Calculated properties

| crystal | space group | theory | remark | result | expt. |
|---|---|---|---|---|---|
| NbCd3 | Pm-3m | the RPA on formation and cohesion (on PBEsol's orbitals) | - | formation energy in the random phase approximation 0.05 eV per atom | - |
| rhombohedral ZrPd3 | R-3m | the RPA on formation and cohesion (on PBEsol's orbitals) | from hcp Zr | formation energy in the random phase approximation -0.87 eV per atom | ZrPd3 (P63/mmc): formation enthalpy = -338 kJ/mol |
| trigonal Ba3CaNb2O9 | P-3m1 | the RPA on formation and cohesion (on PBEsol's orbitals) | - | formation energy in the random phase approximation -3.17 eV per atom | - |
| rock-salt ZrC | Fm-3m | the RPA on formation and cohesion (on PBE's orbitals) | - | formation energy in the random phase approximation -1.01 eV per atom; atomisation energy per atom within the random phase approximation (RPA) 7.45 eV per atom | formation enthalpy = -47.7 kcal/mol (298 K), cohesive energy = 7.93 eV per atom (NaCl type) |
| BeGaBS4 | I-4 | the RPA on formation and cohesion (on PBEsol's orbitals) | - | formation energy in the random phase approximation -0.86 eV per atom; atomisation energy per atom within the random phase approximation (RPA) 4.01 eV per atom | - |
| rhombohedral Ni3In2 | R-3m | the RPA on formation and cohesion (on PBEsol's orbitals) | from fcc In | formation energy in the random phase approximation -0.16 eV per atom | - |
| antipolar orthorhombic ZrO2 | - | the RPA on formation and cohesion (on PBEsol's orbitals) | from hcp Zr | formation energy in the random phase approximation -3.63 eV per atom | ZrO2 (phase not stated): formation enthalpy = -1100.6 kJ/mol, or -3.8023 eV/atom (298 K) |
| orthorhombic Ba2TiO4 | Fmm2 | the RPA on formation and cohesion (on PBEsol's orbitals) | from hcp Ti | formation energy in the random phase approximation -3.22 eV per atom | Ba2TiO4 (monoclinic, P21/c): formation enthalpy = -2233.4 kJ/mol (298 K) |
| tetragonal NbP | I41md | the RPA on formation and cohesion (on PBEsol's orbitals) | - | formation energy in the random phase approximation -1.09 eV per atom | - |
| tetragonal Mg2Ir5AlB2 | P4/mbm | the RPA on formation and cohesion (on PBEsol's orbitals) | - | formation energy in the random phase approximation -0.60 eV per atom | - |
| rock-salt LaP | Fm-3m | the RPA on formation and cohesion (on PBEsol's orbitals) | - | formation energy in the random phase approximation -1.68 eV per atom | formation enthalpy = -72.2 kcal/mol (NaCl type) |
| orthorhombic LaBN | Cmcm | the RPA on formation and cohesion (on PBEsol's orbitals) | - | formation energy in the random phase approximation -1.07 eV per atom | - |
| Ni2Al2Si | P-3m1 | the RPA on formation and cohesion (on PBEsol's orbitals) | - | formation energy in the random phase approximation -0.52 eV per atom | - |
| CaPtGe | Pnma | the RPA on formation and cohesion (on PBEsol's orbitals) | - | formation energy in the random phase approximation -0.88 eV per atom | - |
| tetragonal CaB2C2 | I4/mcm | the RPA on formation and cohesion (on PBEsol's orbitals) | - | formation energy in the random phase approximation -0.41 eV per atom; atomisation energy per atom within the random phase approximation (RPA) 5.69 eV per atom | - |
| pyrite-type NiAs2 | Pa-3 | the RPA on formation and cohesion (on PBEsol's orbitals) | from grey As | formation energy in the random phase approximation -0.26 eV per atom | - |